| crystal | symmetry | case | functional | remark | result | experimental value |
|---|---|---|---|---|---|---|
| K4SeSO6 | P3m1 | -3% biaxial strain in the (0001) plane, other dimensions held | HISS | - | computed smallest direct gap 6.601 eV | - |
| Bi₃O₄Cl | #123 | - | r2SCAN+D4 | - | volume 17 Å³ per atom | Bi3O4Cl (C2/c): volume = 18.66 Å³/atom (293 K, diffraction) |
| ZnMnIn₂F₆ | #225 | - | DFT-r2SCAN | doubtful | hole mass (harmonic mean over directions) 2.003 m_e | - |
| VB₃ | #12 | - | DFT-HSE06 | - | formation energy -0.6 eV per atom | - |
| Cs2Rb2NaAg3S4 | Fmm2 | - | DFT-r2SCAN | - | lowest optical phonon at the zone centre (negative if imaginary) 34.36 cm⁻¹; mean electronic relative permittivity 4.578; long-wavelength refractive index (mean over directions) 2.140 | - |
| Sn₄SSe₂Te | #10 | cell parameters taken from Pb₄SSe₂Te | DFT-r2SCAN | without LO-TO splitting | highest zone-center phonon 140 cm⁻¹ | - |
| Rb₃TeF | #221 | - | DFT-HSE06 | - | lowest optical phonon at the zone centre (negative if imaginary) 46.99 cm⁻¹ | - |
| InAu₂Ni | #123 | - | r2SCAN+rVV10 | - | computed band gap 0.0 eV | - |
| IrLiRb₂Br₆ | #164 | (11-20) plane strained biaxially by +1.2% | r2SCAN+SOC | - | volume 31 Å³ per atom | - |
| BiSbTe₃ | #10 | under 1.5 GPa pressure | HSE06+D3(BJ) | - | volume 30 Å³ per atom | - |
| PtRhIrTi | #47 | +1.5% uniaxial strain parallel to [100] | DFT-r2SCAN | - | density of states within about 0.2 eV of the Fermi level 0.471 states/eV per atom; mean Fermi velocity 5.407 10⁵ m/s; energy relative to the unstrained cell 3.172 meV/atom; uniaxial stress, positive in tension 4.675 GPa | - |
| Cu₂NiRh | #25 | - | DFT-HSE06 | - | magnetic moment 0.5 μB per atom | - |
| HfTiAu2 | P4mm | -1.5% biaxial strain in the (001) plane | PET-MAD-S 1.6 (machine-learned potential) | without LO-TO splitting | highest zone-center phonon 244 cm⁻¹ | - |
| W₃Hf₂Ta | #123 | - | DFT-r2SCAN | without LO-TO splitting | highest zone-center phonon 175 cm⁻¹ | - |
| RuMnHf₂ | #225 | cell parameters taken from Ta₂MnRu | DFT-r2SCAN | doubtful | spin polarisation near the Fermi level -45.18 % | - |
| CuBa₃N₂O | #123 | - | DFT-HSE06 | doubtful: a missing or small moment may come from starting with too little spin, or none | density of states within about 0.2 eV of the Fermi level 0.417 states/eV per atom | - |